Simulation summary

Crystal & Symmetry & Functional & Remark & Result & measured \\
\hline
B2 MnNi & - & r²SCAN with spin-orbit coupling, self-consistent & - & magnetic anisotropy energy density K calculated self-consistently with r²SCAN 0.00 MJ/m³; E_MCA per magnetic atom (self-consistent r2SCAN+SOC) 0.000 meV & - \\
Ga2 Se1 Si1 & #122 & AFQMC on the volume (with the RPA's size correction) & - & B0 (AFQMC) 67.8 GPa; equilibrium volume V0 from auxiliary-field QMC 22.92 Å³ per atom; relative change in cell volume on going from DFT to auxiliary-field QMC -1.0 % & - \\
(10-11)-oriented Fe3 Ga1 Sn2 surface & #191 & DFT (r2SCAN) & - & surface energy per unit area 1.34 J/m2 & - \\
(10-14)-oriented Ir1 Rb1 S2 surface & #166 & DFT (r2SCAN) & - & valence band maximum below the vacuum level 3.42 eV & - \\
Ni1 Sb1 Y1 & #216 & the RPA on a second structure type (on r²SCAN's orbitals) & - & RPA total energy of the ZrBeSi-type polymorph relative to this structure 95 meV atom⁻¹ & - \\
quaternary Heusler MnCoRhSn & - & DFT (r2SCAN) & - & bulk elastic modulus 168 GPa & - \\
double perovskite NaLa₂RuO₆ & - & DFT (r2SCAN) & - & largest atomic magnetic moment 1.58 μB; saturation magnetisation μ_0M_s 0.00 T; energy advantage of parallel spin alignment over the best alternative arrangement -9 meV per magnetic atom & ordered moment = 1.87 μB (monoclinic double perovskite, for Ru, 4 K, neutron powder diffraction) \\
Ca1 Co2 Si2 & #139 & DFT (r2SCAN) & - & bulk elastic modulus 120 GPa & - \\
B1 N1 Th1 & #63 & DFT (r2SCAN) & - & mass density 10.56 g/cm3; signed distance to the hull of all other phases (positive above) 1 meV atom⁻¹; E_coh 6.98 eV/atom; density of states at the Fermi level 0.27 per eV per atom & - \\
(100)-oriented P4 S10 surface & #2 & r²SCAN+D4 & - & surface energy per unit area 0.09 J/m2 & - \\
Cu1 Gd3 O6 & #2 & r²SCAN+U+rVV10 & - & G-modulus 59 GPa; elastic modulus (E) 154 GPa & - \\
(011)-oriented B1 Fe1 Mn1 surface & #12 & DFT (r2SCAN) & - & surface energy per unit area 2.44 J/m2 & - \\
Mn3O4 & I41/amd & r²SCAN+U & - & magnetic moment per atom 0.00 Bohr magnetons per atom & saturation moment per atom = 0.2643 μB (spinel, single crystal, magnetometry) \\
Bi5 Ir2 O12 & #12 & DFT-PBEsol & - & computed electronic band gap 0.00 eV & - \\
Ba1 Mg1 O6 Sr1 Te1 & #216 & AFQMC on cohesion (against r²SCAN) & - & cohesive energy correction ΔE_coh from AFQMC -0.03 eV/atom & - \\
Cd2 Cu1 In1 Se4 & #121 & hybrid DFT (HSE06) & - & computed electronic band gap 1.04 eV & Cd2 Cu1 In1 Se4 (alloy, F-43m): band gap = 1.05 eV \\
C1 Co3 Dy1 Ni1 & #191 & DFT (r2SCAN) & 4f levels left out & computed electronic band gap 0.00 eV & - \\
Ba3Hf2O7 & I4/mmm & DFT (r2SCAN) & - & computed electronic band gap 4.19 eV & - \\
Co2 Mn5 & #12 & DFT (r2SCAN) & - & bulk elastic modulus 109 GPa & - \\
(11-21)-oriented ordered CdTe₀.₂Se₀.₈ surface & #156 & r²SCAN+rVV10 & - & surface energy per unit area 0.45 J/m2 & - \\
Co1 Fe5 Ga2 & #115 & revTPSS & the magnetic order is undecided & largest atomic magnetic moment 2.48 μB; saturation magnetisation μ_0M_s 1.48 T; magnitude of the spin polarization at the Fermi level 23 % & - \\
(11-22)-oriented B2 La1 Rh3 surface & #191 & DFT (r2SCAN) & - & surface energy per unit area 1.54 J/m2 & - \\
(331)-oriented Al16 Pd7 Zr6 surface & #225 & DFT (r2SCAN) & - & surface energy per unit area 1.81 J/m2 & - \\
Cs4Co3F10 & Cmce & hybrid DFT (HSE06) & - & computed smallest valence-to-conduction band separation at the same k-point 4.99 eV; mass density 4.64 g/cm3; signed distance to the hull of all other phases (positive above) -4 meV atom⁻¹ & - \\
Ba2La2Co4O11 & Pmmm & r²SCAN+U & - & largest atomic magnetic moment 2.60 μB; saturation magnetisation μ_0M_s 0.00 T; magnitude of the spin polarization at the Fermi level 0.00 % & - \\
Fe5 Ga2 Si1 & #12 & DFT (r2SCAN) & - & bulk elastic modulus 151 GPa & - \\
As1 Se2 & #5 & hybrid DFT (HSE06) & - & computed smallest valence-to-conduction band separation at the same k-point 1.89 eV & - \\
Fe2 Pt1 & #141 & DFT (r2SCAN) & - & largest atomic magnetic moment 3.14 μB; saturation magnetisation μ_0M_s 1.85 T; magnitude of the spin polarization at the Fermi level 60 %; energy advantage of parallel spin alignment over the best alternative arrangement 77.8 meV per magnetic atom & - \\
Pd1 Sn1 Y2 & #11 & r²SCAN+rVV10 & - & magnetic moment per atom 0.00 Bohr magnetons per atom & - \\
B4 Mn2 Mo1 & #71 & DFT (r2SCAN) & - & formation energy per atom -0.45 eV/atom & - \\
Na2B12H12 & P21/c & diffusion Monte Carlo on cohesion (with LDA's fixed nodes, against r²SCAN) & - & diffusion Monte Carlo correction to the cohesive energy -0.07 eV/atom & - \\
Cu1 Na1 S2 & #66 & AFQMC on the volume (with the RPA's size correction) & - & equilibrium volume V0 from auxiliary-field QMC 17.52 Å³ per atom; relative change in cell volume on going from DFT to auxiliary-field QMC -0.8 % & - \\